Computed values

| compound | symmetry | system | method | result | observed |
|---|---|---|---|---|---|
| AgTe | F-43m, No. 216 | - | GGA-PBEsol | density ρ 6.563 g/cm3; mean NN distance 2.685 Å; lattice constant a 6.200 Å; mean bond length between the Te site and its 4 nearest neighbours 2.685 Å | AgTe (empressite, Pnma): density = 7.51 g/cm³ (298 K, specific gravity) |
| Cu4Co3Ni | P4/mmm, No. 123 | - | GGA-PBE | density ρ 8.908 g/cm3; mean NN distance 2.476 Å; lattice constant a 2.476 Å; c lattice constant 14.89 Å; mean bond length between the Cu site and its 8 nearest neighbours 2.511 Å | - |
| PbCaH4 | Pmn21, No. 31 | - | GGA-PBEsol | density ρ 5.620 g/cm3; mean NN distance 2.279 Å; lattice constant a 3.615 Å; unit cell dimension b 5.796 Å; c lattice constant 7.088 Å; mean bond length between the Pb site and its 9 nearest neighbours 2.500 Å | - |
| WTa2N3 | P-6m2, No. 187 | - | GGA-PBEsol | density ρ 15.55 g/cm3; mean NN distance 2.200 Å; lattice constant a 2.905 Å; c lattice constant 8.587 Å; mean bond length between the Ta site and its 6 nearest neighbours 2.214 Å | - |
| PbSrHf2O6 | P4/mmm, No. 123 | - | GGA-PBEsol | density ρ 9.016 g/cm3; mean NN distance 2.217 Å; lattice constant a 5.796 Å; c lattice constant 4.100 Å; mean bond length between the Pb site and its 12 nearest neighbours 2.913 Å | - |
| gamma-Sn3N4 | - | - | GGA-PBEsol | density ρ 7.407 g/cm3; mean NN distance 2.122 Å; lattice constant a 9.042 Å; shortest Sn–X distance (X any atom) 2.098 Å | density = 7.42 g/cm³ (γ, spinel), a = 9.033 Å (powder X-ray diffraction) |
| hexagonal GaTe | P63/mmc | - | PBE+D3(BJ) | density ρ 5.464 g/cm3; mean NN distance 2.560 Å; lattice constant a 4.075 Å; c lattice constant 16.68 Å; mean bond length between the Te site and its 3 nearest neighbours 2.680 Å | a = 4.06, c = 16.96 Å (GaS type); GaTe (monoclinic, C2/m): density = 5.44 g/cm³ |
| AuInCr4Te8 | F-43m, No. 216 | - | GGA-PBEsol | density ρ 6.888 g/cm3; mean NN distance 2.704 Å; lattice constant a 11.41 Å; mean bond length between the Te site and its 4 nearest neighbours 2.715 Å | - |
| TaTi2Co8Ni | Pmm2 | - | GGA-PBE | density ρ 9.425 g/cm3; mean NN distance 2.542 Å; lattice constant a 3.614 Å; unit cell dimension b 3.633 Å; c lattice constant 10.82 Å; mean bond length between the Ti site and its 12 nearest neighbours 2.550 Å | - |
| Hf2ZrVO8 | Pmm2, No. 25 | - | GGA-PBE | density ρ 7.966 g/cm3; mean NN distance 2.029 Å; lattice constant a 3.543 Å; unit cell dimension b 3.547 Å; c lattice constant 10.40 Å; mean bond length between the V site and its 4 nearest neighbours 1.986 Å | - |
| Se | Pm-3m | started as R-3m | PBE+D3(BJ) | density ρ 6.029 g/cm3; mean NN distance 2.791 Å; lattice constant a 2.791 Å; shortest Se–X distance (X any atom) 2.791 Å | Se (grey, P3121): density = 4.8 g/cm³ (298 K) |
| CoPt | Pm-3m, No. 221 | - | GGA-PBEsol | density ρ 16.15 g/cm3; mean NN distance 2.570 Å; lattice constant a 2.967 Å; mean bond length between the Pt site and its 8 nearest neighbours 2.570 Å | CoPt (P4/mmm): density = 15.5 g/cm³ (permanent magnet grade) |
| CoPtAl2 | P4/mmm | - | GGA-PBE | density ρ 9.665 g/cm3; mean NN distance 2.547 Å; lattice constant a 3.000 Å; c lattice constant 5.881 Å; mean bond length between the Pt site and its 8 nearest neighbours 2.654 Å | - |
| Pt4GeSi | Pmc21 | - | GGA-PBEsol | density ρ 16.32 g/cm3; mean NN distance 2.408 Å; lattice constant a 3.553 Å; unit cell dimension b 7.739 Å; c lattice constant 6.518 Å; mean bond length between the Pt site and its 13 nearest neighbours 2.884 Å | - |
| TaHfS2Se2 | P-6m2, No. 187 | - | rev-vdW-DF2 | density ρ 7.344 g/cm3; mean NN distance 2.582 Å; lattice constant a 3.471 Å; c lattice constant 12.60 Å; mean bond length between the Hf site and its 6 nearest neighbours 2.648 Å | - |
| HfZr2SnO8 | Pmm2, No. 25 | - | GGA-PBE | density ρ 7.221 g/cm3; mean NN distance 2.063 Å; lattice constant a 3.608 Å; unit cell dimension b 3.616 Å; c lattice constant 10.71 Å; mean bond length between the Sn site and its 4 nearest neighbours 2.070 Å | - |
| B1 AgCl | - | started as P21/m | GGA-PBE | density ρ 5.405 g/cm3; mean NN distance 2.803 Å; lattice constant a 5.606 Å; shortest Ag–X distance (X any atom) 2.803 Å | density = 5.56 g/cm³ (face centered cubic), a = 5.54 Å |
| Ca2AlSb | Amm2 | - | GGA-PBEsol | density ρ 3.422 g/cm3; mean NN distance 2.983 Å; lattice constant a 4.218 Å; unit cell dimension b 4.614 Å; c lattice constant 11.41 Å; mean bond length between the Al site and its 9 nearest neighbours 3.153 Å | - |
| ZnCl2 | R-3m, No. 166 | - | rev-vdW-DF2 | density ρ 3.565 g/cm3; mean NN distance 2.472 Å; lattice constant a 3.560 Å; c lattice constant 17.35 Å; mean bond length between the Zn site and its 6 nearest neighbours 2.472 Å | ZnCl2 (phase not stated): density = 2.907 g/cm³ (298 K) |
| ordered TlGaSe0.5Te1.5 | Pma2, No. 28 | - | GGA-PBEsol | density ρ 7.354 g/cm3; mean NN distance 2.772 Å; lattice constant a 6.663 Å; unit cell dimension b 8.286 Å; c lattice constant 8.260 Å | - |
| Ba2ZrPbO6 | P4/mmm, No. 123 | - | GGA-PBE | density ρ 7.046 g/cm3; mean NN distance 2.301 Å; lattice constant a 4.294 Å; c lattice constant 8.551 Å; mean bond length between the Pb site and its 6 nearest neighbours 2.163 Å | - |
| VSO5 | Pnma, No. 62 | - | GGA-PBE | density ρ 2.898 g/cm3; mean NN distance 1.560 Å; lattice constant a 11.09 Å; unit cell dimension b 5.189 Å; c lattice constant 6.489 Å; mean bond length between the V site and its 6 nearest neighbours 1.938 Å | a = 7.376, b = 6.269, c = 7.082 Å (292 K, diffraction, on the paper's own axes); VSO5 (α, P4/n): density = 3.36 g/cm³ (powder, X-ray density) |
| ZnIn2Te4 | I-4, No. 82 | - | DFT-LDA | density ρ 6.111 g/cm3; mean NN distance 2.656 Å; lattice constant a 6.011 Å; c lattice constant 12.11 Å; mean bond length between the Zn site and its 4 nearest neighbours 2.609 Å | density = 5.83 g/cm³ (defect chalcopyrite), a = 6.122, c = 12.24 Å (defect chalcopyrite, 298 K) |
| La2O3 | P-3m1, No. 164 | - | DFT-LDA | density ρ 6.957 g/cm3; mean NN distance 2.403 Å; lattice constant a 3.885 Å; c lattice constant 5.949 Å; mean bond length between the La site and its 7 nearest neighbours 2.488 Å | density = 6.58 g/cm³, a = 3.93, c = 6.139 Å (powder X-ray diffraction) |